Computed values

## β-aluminum titanate, under uniaxial strain of -1% in the [001] direction
HISS results
theoretical E_gap: 5.5 eV

## barium stannate (BaSnO3) [C2/m], keeping the PbSnO3 lattice
r2SCANh+SOC results
theoretical E_gap: 4.0 eV
experiment: unstrained BaSnO3 (cubic perovskite, Pm-3m): band gap = 2.99 eV (single crystal, 300 K, optical absorption)

## TiSnTaSe6 [P3m1], +2% (10-10) biaxial strain
HSE06+D3(BJ) results
theoretical E_gap: 0.0 eV

## Bi2Sc2AlN5 [R3m]
r2SCAN+rVV10 results
theoretical E_gap: 0.0 eV

## Ta2CN [P3m1]
TPSS results
theoretical E_gap: 0.0 eV

## 4H-tin disulfide, (0001) in-plane biaxial strain of +2%, no out-of-plane cell relaxation
LMBJ results
theoretical E_gap: 2.0 eV
experiment: unstrained SnS2 (4-layer polytype, P63mc): band gap = 2.22 eV (optical absorption)

## fergusonite LaNbO4 [C2/c], -2% biaxial strain in the (010) plane
optB86b-vdW results
theoretical E_gap: 3.8 eV
experiment: unstrained LaNbO4 (monoclinic fergusonite, C2/c): band gap = 4.35 eV (powder, UV-vis diffuse reflectance)

## CaNiS2 [Cmcm]
HSEsol results
remark: doubtful
theoretical E_gap: 0.6 eV

## Mn3Ga [Fm-3m]
vdW-DF-cx results
remark: not the ground state
theoretical E_gap: 0.0 eV
experiment: Mn3Ga (tetragonal DO22, I4/mmm): band gap = 0 eV (a metal, no gap)

## chalcopyrite ZnSiAs2 [I-42d], at 6 GPa
evGW0@PBEsol results
theoretical E_gap: 1.3 eV
experiment: ZnSiAs2 (chalcopyrite, I-42d) at ambient pressure: band gap = 1.7 eV (300 K, direct)

## zinc metavanadate (ZnV2O6) [Amm2]
B3LYP results
theoretical E_gap: 3.6 eV
experiment: ZnV2O6 (C2/m): band gap = 2.09 eV (powder, diffuse reflectance)

## wurtzite ZnO [P63mc], +4.5% shear strain between [0001] and [11-20]
DFT-HSE06 results
theoretical E_gap: 2.5 eV
experiment: unstrained ZnO (P63mc): band gap = 3.37 eV (powder, 10 K, photoluminescence)